formula; symmetry; case; theory; result; experiment
monoclinic zirconium cobalt nitride Zr8Co2N; C2/m; -1.2% uniaxial strain along [010]; r2SCAN meta-GGA; "lattice constant a 16.05 Å; lattice constant b 3.254 Å; lattice constant c 7.961 Å; density 6.919 g/cm³; mean distance to the nearest neighbour 2.446 Å; shortest distance from Zr to its first shell of neighbours 2.230 Å"; -
monoclinic manganese titanium selenide MnTi2Se4; C2/m; spins parallel; DFT (PBEsol); "lattice constant a 13.44 Å; lattice constant b 3.544 Å; lattice constant c 6.194 Å; density 5.918 g/cm³; mean distance to the nearest neighbour 2.533 Å"; -
tetragonal barium calcium manganese oxide BaCaMnO4; I4mm; +0.5% uniaxial strain along [001]; HSE06 hybrid DFT; "lattice constant a 3.794 Å; lattice constant c 12.89 Å; density 5.306 g/cm³; mean distance to the nearest neighbour 2.074 Å; shortest distance from Ca to its first shell of neighbours 2.441 Å; longest distance from Ca to its first shell of neighbours 2.904 Å"; -
ScWF6; Fm-3m; -; r2SCAN meta-GGA; "lattice constant a 8.119 Å; density 4.254 g/cm³; mean distance to the nearest neighbour 2.026 Å"; -
orthorhombic Cu3AsTe4; Pmn2_1; +0.75% biaxial strain in the (001) plane; r2SCAN meta-GGA; "lattice constant a 8.483 Å; lattice constant b 7.285 Å; lattice constant c 6.915 Å; density 6.030 g/cm³; mean distance to the nearest neighbour 2.563 Å; shortest distance from Te to its first shell of neighbours 2.540 Å"; -
monoclinic AsS; C2/c; at 3 GPa; HSE06+D3; "lattice constant a 9.589 Å; lattice constant b 8.621 Å; lattice constant c 8.742 Å; density 4.046 g/cm³; mean distance to the nearest neighbour 2.218 Å; shortest distance from S to its first shell of neighbours 2.213 Å"; "AsS (C2/c): a = 9.958, b = 9.311, c = 8.867 Å (single crystal, single-crystal X-ray diffraction, on the paper's own axes); AsS (realgar, P21/c) at ambient pressure: density 3.48 g/cm³ (mineral specific gravity)"
LaScH2I4; C2/m; -; rVV10; "lattice constant a 31.52 Å; lattice constant b 4.041 Å; lattice constant c 7.008 Å; density 5.292 g/cm³; mean distance to the nearest neighbour 2.632 Å; β of the conventional cell 102.7 °"; -
rhombohedral Mg2Zn3Se3Te2; R3m; at 1 GPa; r2SCAN meta-GGA; "lattice constant a 4.186 Å; lattice constant c 51.56 Å; density 4.692 g/cm³; mean distance to the nearest neighbour 2.536 Å; mean distance from the Mg site to its 4 nearest neighbours 2.604 Å"; -
CoAg; R-3m; no spin; DFT (PBEsol); "lattice constant a 2.659 Å; lattice constant c 13.07 Å; density 10.38 g/cm³; mean distance to the nearest neighbour 2.659 Å"; -
CaO2; I4/mmm; -; HSE06 hybrid DFT; "lattice constant a 3.279 Å; lattice constant c 6.848 Å; density 3.251 g/cm³; mean distance to the nearest neighbour 1.801 Å; shortest distance from Ca to its first shell of neighbours 2.434 Å; longest distance from Ca to its first shell of neighbours 2.682 Å"; a = 3.54, c = 5.91 Å (C11), density 3.23 g/cm³
trigonal cesium rhenium fluoride Cs2ReF6; P-3m1; -0.75% biaxial strain in the (0001) plane; r2SCAN meta-GGA; "lattice constant a 6.249 Å; lattice constant c 4.986 Å; density 5.574 g/cm³; mean distance to the nearest neighbour 2.228 Å; shortest distance from F to its first shell of neighbours 1.975 Å; longest distance from F to its first shell of neighbours 1.975 Å"; unstrained Cs2ReF6 (P-3m1): a = 6.268 Å (single crystal, 100 K, single-crystal X-ray diffraction)
trigonal Mg5ZnSe3Te3; P3m1; -; HSE06 hybrid DFT; "lattice constant a 4.354 Å; lattice constant c 21.27 Å; density 3.835 g/cm³; mean distance to the nearest neighbour 2.603 Å; shortest distance from Zn to its first shell of neighbours 2.476 Å; longest distance from Zn to its first shell of neighbours 2.672 Å"; -
tetragonal strontium palladium tin phosphide SrPd2SnP; I4mm; +1.2% biaxial strain in the (001) plane; r2SCAN meta-GGA; "lattice constant a 4.508 Å; lattice constant c 10.26 Å; density 7.170 g/cm³; mean distance to the nearest neighbour 2.673 Å; shortest distance from Sn to its first shell of neighbours 2.650 Å; longest distance from Sn to its first shell of neighbours 2.685 Å"; -
orthorhombic intermetallic Fe2PtAu3Ir2; Pmmm; +1.6% biaxial strain in the (010) plane; DFT (PBEsol); "lattice constant a 3.993 Å; lattice constant b 3.849 Å; lattice constant c 7.799 Å; density 17.76 g/cm³; mean distance to the nearest neighbour 2.722 Å; shortest distance from Au to its first shell of neighbours 2.724 Å"; -
orthorhombic intermetallic CrAu5; Cmmm; -1.2% uniaxial strain along [010]; DFT (PBEsol); "lattice constant a 4.106 Å; lattice constant b 12.12 Å; lattice constant c 4.066 Å; density 17.03 g/cm³; mean distance to the nearest neighbour 2.838 Å; shortest distance from Au to its first shell of neighbours 2.836 Å"; -
orthorhombic K2SiAsP; Ima2; -; HSE06 hybrid DFT; "lattice constant a 6.231 Å; lattice constant b 13.16 Å; lattice constant c 6.977 Å; density 2.463 g/cm³; mean distance to the nearest neighbour 2.725 Å"; -